First-principles data

PBE+U run on Eu2Ag11Cu [Pmc21] finished: V/N = 20.9 Å³ per atom
SevenNet-0 (machine-learned potential) run on Cu6Pt5Ni3Co2 [P1], P1 ordering, 59% unlike pairs finished: V/N = 12.8 Å³ per atom
PET-OMat-S (machine-learned potential) run on AgPO3 [R-3] finished: V/N = 11.0 Å³ per atom; vs expt.: AgPO3 (P21/c): volume = 13.24 Å³/atom (293 K, diffraction)
SevenNet-0 (machine-learned potential) run on Al4Rh4Ir4CdMg3 [P-43m] finished: V/N = 14.6 Å³ per atom
DFT (PBEsol) run on BiLi5O5 [C2/m] finished: V/N = 10.6 Å³ per atom; vs expt.: BiLi5O5 (Cm): volume = 10.52 Å³/atom (diffraction)
DFT (PBEsol) run on Ir6MnTi [P-6m2] finished: V/N = 13.7 Å³ per atom
DFT (PBEsol) run on AgCa2GaTe4 [I-42m] finished: V/N = 36.1 Å³ per atom
DFT (r2SCAN) run on Ni3Pt5 [R-3m] finished: V/N = 14.0 Å³ per atom
PET-OMat-S (machine-learned potential) run on C15 Cr2Ta finished: V/N = 13.9 Å³ per atom; vs expt.: Cr2Ta (P63/mmc): volume = 14.11 Å³/atom (diffraction)
HSE06+D3 run on Bi6Se4S2Te3 [Cm] finished: V/N = 30.4 Å³ per atom
hybrid DFT (HSE06) run on MgSnPbTe3 [C2/m], C2 ordering, 57% unlike pairs finished: V/N = 30.9 Å³ per atom
PET-OMat-S (machine-learned potential) run on Sn3GeSi8 [Cm], -2.25% uniaxial deformation along [001] finished: V/N = 25.6 Å³ per atom
PET-OMAD-S+D3(BJ) (machine-learned potential) run on AsOF [P21], (010) in-plane biaxial strain of -1% finished: V/N = 15.2 Å³ per atom
DFT (PBEsol) run on MnLi2Cl4 [I-42m], (001) in-plane biaxial strain of +1.6% finished: V/N = 23.6 Å³ per atom
MEAM (force field) run on alpha-Co [P63/mmc], -0.8% uniaxial deformation along [1-100] finished: V/N = 11.0 Å³ per atom; vs expt.: unstrained Co (P63/mmc): volume = 11.07 Å³/atom (diffraction)
SevenNet-l3i5 (machine-learned potential) run on Ru2VO6 [P42/mnm] finished: V/N = 10.7 Å³ per atom
DFT (PBEsol) run on KSbSeTe [R3m] finished: V/N = 31.4 Å³ per atom
DFT (PBEsol) run on Cu2Na2Rb2SbP [Pm] finished: V/N = 26.0 Å³ per atom
DFT (PBEsol) run on BiO2 [C2/c] finished: V/N = 14.1 Å³ per atom; vs expt.: volume = 13.98 Å³/atom (diffraction)
SG4 run on AuInSc2Se4 [P2/m] finished: V/N = 22.4 Å³ per atom
DFT (PBEsol) run on WP [Fm-3m] finished: V/N = 14.9 Å³ per atom; vs expt.: WP (Pnma): volume = 14.39 Å³/atom (diffraction)
DFT (PBEsol) run on Zr5CdPb3 [P63/mcm], -0.5% biaxial strain in the (0001) plane finished: V/N = 21.8 Å³ per atom
MACE-MPA-0 (machine-learned potential) run on Sc8Ge4S [R-3m], at 5 GPa finished: V/N = 19.8 Å³ per atom
MACE-MPA-0 (machine-learned potential) run on AlGaZnS4 [I-4], (001) in-plane biaxial strain of +1.2% finished: V/N = 21.9 Å³ per atom